formula, space group, system, functional, remark, result, expt.
UPd2Si2, No. 139, +2.4% (001) biaxial strain, HSE, doubtful: the result may have an error that comes from the set-up or the analysis, largest atomic spin magnetic moment 2.481 Bohr magnetons, unstrained UPd2Si2 (I4/mmm): ordered moment 2.3 μB (for U)
MoSi2, Pnma, -, LDA, -, electronic density of states near the Fermi level (within about 0.4 eV) 0.109 states/eV per atom, -
YTaN2O, No. 26, 20 GPa, HSE, -, cell volume per atom 11.4 Å³/atom, -
Au2ZnSnS4, No. 121, -, AK13, -, median optical excitation energy 3.884 eV, -